Simulation summary

At the GGA-PBEsol level, an isolated sheet of SbVN2Cl2 (-0.8% biaxial strain in its plane) shows an electronic DOS in a window of about ±0.2 eV centered on the Fermi energy of 0.386 states/eV per atom, a strain energy E_s of 1.196 meV/atom and an average in-plane stress (tensile positive) of -1.020 N/m.
According to rev-vdW-DF2, Ag5Cu2In5 (space group P3m1, #156) has a formation energy from the elements of 0.1 eV per atom.
At the DFT-LDA level, CsAu (space group Pm-3m, #221) (-2.25% uniaxial strain along [111], other dimensions held) (remark: doubtful) shows an average ε_∞ of 7.487 and a zero-frequency electronic refractive index (directional average) of 2.736.
At the r²SCAN level, Mo2Cr (space group P-3m1) shows a theoretical band gap of 0.0 eV.
At the PET-MAD-S 1.6+D3(BJ) (machine-learned potential) level, CdBe3S3Se (space group P3m1, #156) shows a shear modulus (VRH average) of 41.69 GPa, a polycrystalline Young's modulus (Hill) of 106.4 GPa, an elastic modulus C11 of 131.8 GPa, an elastic modulus C12 of 48.74 GPa, an elastic modulus C13 of 41.36 GPa and an elastic modulus C33 of 194.9 GPa.
According to rev-vdW-DF2, HfTe2 (space group P-3m1, #164) has a V/N of 31 A^3/atom.
According to PET-OMAD-S (machine-learned potential), TaCuS2 (space group P63mc, #186) (-1.5% biaxial strain in the (0001) plane) has a V/N of 16 A^3/atom.
According to GGA-PBE, CoPtGeSi (space group Pm) (on the lattice of CoNiGeSi) has an electronic DOS in a window of about ±0.2 eV centered on the Fermi energy of 0.248 states/eV per atom.
At the GGA-PBE level, NiFe (space group Cm, #8) (-2% biaxial strain in the (001) plane) shows a lattice parameter a of 7.897 Å, a lattice parameter b of 3.474 Å, a unit-cell parameter c of 7.246 Å, a ρ of 8.535 g/cm^3, an average distance from each atom to its closest neighbor of 2.466 Å and a smallest first-neighbour distance of iron of 2.453 Å. As measured, unstrained NiFe (tetrataenite, P4/mmm) has a density of 8.28 g/cm³.
At the GGA-PBE level, CaZrP2 (space group R-3m) shows an electronic DOS in a window of about ±0.2 eV centered on the Fermi energy of 0.151 states/eV per atom and a mean Fermi velocity ⟨v_F⟩ of 5.668 10⁵ m/s.
At the MACE-MPA-0 (machine-learned potential) level, HfRu2IrO8 (space group C2/m, #12) (-1.2% uniaxial strain along [100]) shows a V/N of 11 A^3/atom.
According to GGA-PBE, Mn2Fe3Ni5 (space group P2/m, #10) has a magnetic moment per atom of 1.8 μB per atom.
At the GGA-PBE level, CaCd2As2 (space group P-3m1, #164) shows a lattice parameter a of 4.454 Å, a unit-cell parameter c of 7.238 Å, a ρ of 5.539 g/cm^3 and an average distance from each atom to its closest neighbor of 2.809 Å. In the lab, it shows a = 4.391, c = 7.184 Å (diffraction) and a density of 5.74 g/cm³ (CaAl2Si2 type, X-ray density, X-ray diffraction).
According to GGA-PBE, ordered Ga0.5In1.5O3 (space group Cm, #8) has a formation energy from the elements of -1.5 eV per atom.
At the GW (G0W0@PBE) level, MgBe2N2 (space group P-3m1) shows a theoretical band gap of 5.8 eV.
At the SevenNet-l3i5 (machine-learned potential) level, Rb3As5O9 (space group P31m, #157) shows an incompressibility of 14 GPa.
At the WC level, cubic Laves phase LuAl2 (space group Fd-3m) shows an electronic DOS in a window of about ±0.2 eV centered on the Fermi energy of 0.615 states/eV per atom.
At the GGA-PBE level, Bi2O2Se (space group I4/mmm, #139) shows a V/N of 19 A^3/atom. Experiment gives Bi2O2Se (I4/mmm) a volume of 18.49 Å³/atom (diffraction).
At the GGA-PBE level, CuGe3Te4 (space group Cmmm, #65) shows a V/N of 25 A^3/atom.
According to HSE06@PBE, an isolated sheet of As2Te3 has an ionization potential of 4.7 eV.
At the GGA-PBEsol level, Fe5Co4Pd (space group P4/m, #83) shows a formation energy from the elements of 0.0 eV per atom.
According to DFT-LDA, RuCoNi (space group I4mm) (on the lattice of FeCoNi) has a magnetic moment per atom of 0.0 μB per atom.
According to r²SCAN, stannite Cu2HgSnSe4 (+1.5% uniaxial strain along [001]) has a mean ε_trans of -0.596 %.
According to rSCAN, MnNiZnSn (space group P4mm, #99) has a theoretical band gap of 0.0 eV.
According to r²SCAN, zinc blende AlP (-1.6% biaxial strain in the (001) plane) (remark: without LO-TO splitting) has a highest optical phonon frequency at Γ of 452 1/cm. In the lab, unstrained AlP (F-43m) shows a zone-centre TO phonon of 54.6 meV (300 K).
At the rVV10 level, orthorhombic FeSe (space group Cmme, #67) (-1.5% biaxial strain in the (001) plane) shows a lattice parameter a of 5.139 Å, a lattice parameter b of 5.211 Å, a unit-cell parameter c of 5.693 Å, a ρ of 5.873 g/cm^3, an average distance from each atom to its closest neighbor of 2.371 Å and a smallest first-neighbour distance of iron of 2.371 Å. Experiment gives FeSe (Cmme) a = 5.309, b = 5.331, c = 5.487 Å (50 K, neutron powder diffraction, on the paper's own axes). Experiment gives unstrained FeSe (P4/nmm) a density of 6.78 g/cm³.
According to r²SCAN+rVV10, Ge2Ga2Te5 (space group P-3m1, #164) has a lattice parameter a of 4.088 Å, a unit-cell parameter c of 16.77 Å, a ρ of 6.313 g/cm^3, an average distance from each atom to its closest neighbor of 2.814 Å, a smallest first-neighbour distance of tellurium of 2.715 Å and a longest Te bond length in the first coordination shell of 3.066 Å.
According to PET-OMAD-S (machine-learned potential), Ag5PdSn2 (space group Pmm2) has a softest optical mode frequency at q = 0 (negative if unstable) of 56.95 1/cm.
At the GGA-PBEsol level, MnVAs2Br2 (space group Pm, #6) (at 1 GPa) shows an electronic DOS in a window of about ±0.2 eV centered on the Fermi energy of 0.499 states/eV per atom, a spin polarisation in the vicinity of the Fermi level of -8.24 % and a largest on-site spin moment of 2.797 μ_B.
According to MACE-MPA-0 (machine-learned potential), Mn2Cu3 (space group C2/m, #12) (+3% biaxial strain in the (001) plane) has a V/N of 13 A^3/atom.
At the GGA-PBEsol level, NaLaTi2S6 (space group P4/mmm) shows a ρ of 3.620 g/cm^3, an average distance from each atom to its closest neighbor of 2.524 Å, a lattice parameter a of 4.695 Å, a unit-cell parameter c of 9.365 Å and an average distance from the S site to its 2 nearest neighbors of 2.354 Å.
At the HSE06@PBE level, ordered Sn0.5Ge0.5S2 (space group P-3m1, #164) (+2.25% shear strain between [11-20] and [0001]) shows a theoretical band gap of 1.3 eV.